Crystal; Space group; Case; Method; Remark; Result; experiment
Zr-Rh-Cu-Al compound Zr3RhCu2Al3; P-62m; -; MACE-MPA-0 (machine-learned potential); -; "elastic constant C44 73.12 GPa; Poisson's ratio (Hill average) 0.297"; -
hexagonal Sb2Te; P-3m1; I substituting for Te (6-fold site), 1 in 12; HSEsol; -; density of states within about 0.4 eV of the Fermi level 0.285 states/eV per atom; -
Ta2WMoCo8; P3m1; Sc substituting for Ta (next to 12 Co, 3 Ta and 1 W), 1 in 6; PBEsol; -; substitution energy 0.20 eV; -
Au2Ag7InSn2; Amm2; neutral Sn vacancy (next to 6 Ag, 2 In and 4 Sn), 36-atom cell; vdW-DF3-opt1; doubtful; density of states within about 0.4 eV of the Fermi level 0.250 states/eV per atom; -
magnesium cadmium zinc selenide Mg2CdZnSe4; I-42m; -; PBEsol; -; bulk modulus 52 GPa; -
europium platinum germanide EuPtGe3; I4mm; (100) facet, 6.7 Å thin film; PBEsol+SOC; -; surface energy 0.93 J/m²; -
hafnium titanium carbide Hf5TiC6; P4/mmm; neutral C vacancy (site 3 of 4), 48-atom simulation cell, with respect to the elemental phases; PET-OMAD-S (machine-learned potential); -; defect formation energy 0.88 eV; -
CeH2P2O6; P-3m1; free-standing 2D crystal, 2-layer; HISS; -; electron affinity 4.43 eV; -
indium gallium antimonide In5GaSb6; P2; neutral Ga on the In site (site 3 of 3), 24-atom simulation cell, with respect to the elemental phases; r2SCAN; -; defect formation energy 0.18 eV; -
Ba-Mg-Ag compound Ba2Mg3Ag; R-3m; Sr atom occupying a Ba lattice site, substituted fraction x = 1/8; r2SCAN; -; density of states within about 0.4 eV of the Fermi level 0.803 states/eV per atom; -
hafnium niobium sulfide Hf3NbS8; P-3m1; As atom occupying a S lattice site (site 3 of 4), substituted fraction x = 1/24; optB88-vdW; doubtful: it includes the strain energy of another functional's geometry; substitution energy 3.01 eV; -
BeAg2SiSe4; I-4; -; r2SCANh; -; "calculated widest gap near the Fermi level 2.561 eV; calculated gap between filled and empty levels 2.561 eV"; -
wolframite-type ferrous molybdate(110) surface; P2/c; 7.1 Å thin film; HSE06; -; ionization potential 5.99 eV; -
BaZn2GeSi; I4mm; neutral Si-on-Zn antisite, 25-atom cell, from the pure elements; PBEsol; -; defect formation energy 0.88 eV; -
indium monoantimonide; P4/nmm; -; r2SCAN; doubtful: it relaxed to a cell whose proportions differ from the given one's by over 8%; volume 30.0 Å³ per atom; InSb (F-43m): volume 33.98 Å³/atom (diffraction)
Ti-Ni compound Ti3Ni2; P4/mmm; (110) facet, 8.4 Å thin film; r2SCAN; -; surface energy 1.71 J/m²; -